First-principles data

Within DD-PBE0, WZ AlAs (uniaxially strained by -3.6% along [0001], zero transverse strain) is found to have a calculated smallest valence-to-conduction band gap at the same k-point of 2.030 eV. Measurements on unstrained AlAs (zincblende, F-43m) find a smallest direct gap of 3.14 eV (300 K, transmission).
ordered Mg0.25Zn0.75O (space group I-42m) (uniaxially strained by +1% along [100], zero transverse strain) was studied in HSE, where its calculated smallest valence-to-conduction band gap at the same k-point equals 3.015 eV. Measurements on Mg0.25Zn0.75O (alloy, wurtzite, P63mc) find a band gap of 3.8 eV (film, 300 K, optical absorption).